We ran DFT (r2SCAN) on In2GaAs2Sb [P3m1] (+5.4% shear strain between [1-100] and [0001]) and found that its DOS within ~0.2 eV of E_F is 0.042 states/eV per atom.
We ran DFT (PBE) on perovskite-type LaRh₃B (+1.5% uniaxial strain along [001]) and found that its DOS within ~0.2 eV of E_F is 0.724 states/eV per atom.
We ran DFT (PBE) on hexagonal TaPbS₂ [P6₃/mmc, No. 194] and found that its DOS within ~0.2 eV of E_F is 0.314 states/eV per atom.
When orthorhombic FeCo₂NiB₄ [Amm2, No. 38] is calculated with DFT (PBEsol), the DOS within ~0.2 eV of E_F is 0.370 states/eV per atom, the spin polarization near E_F is 4.40 % and the maximum spin magnetic moment on a single atom is 0.459 Bohr magnetons.
When tetragonal Fe₂Co₃Ni₃ [P4mm, No. 99] (+1% uniaxial strain along [001]) is calculated with DFT (r2SCAN), the DOS within ~0.2 eV of E_F is 0.613 states/eV per atom, the spin polarization near E_F is -58.91 % and the maximum spin magnetic moment on a single atom is 2.984 Bohr magnetons.
We ran DFT (PBE) on cubic MgAg₃ [Pm3̄m, No. 221] (on the lattice of MgPd3) and found that its DOS within ~0.2 eV of E_F is 0.271 states/eV per atom, its avg. Fermi velocity v_F is 12.63 10⁵ m/s, its shear modulus (VRH average) is 46.60 GPa, its isotropic Young's modulus in the Voigt–Reuss–Hill (VRH) scheme is 126.8 GPa, its C11 is 181.2 GPa and its C12 is 136.3 GPa.
Experiment gives Co (Im-3m) an ordered moment of 1.7 μB (film, for Co). When Co [Im-3m] is calculated with DFT (PBE), the DOS within ~0.2 eV of E_F is 1.513 states/eV per atom, the avg. Fermi velocity v_F is 3.180 10⁵ m/s, the spin polarization near E_F is -80.77 % and the maximum spin magnetic moment on a single atom is 1.779 Bohr magnetons.
When orthorhombic PbNi₃S₄ [Pmmm, No. 47] is calculated with DFT (PBEsol), the DOS within ~0.2 eV of E_F is 0.529 states/eV per atom.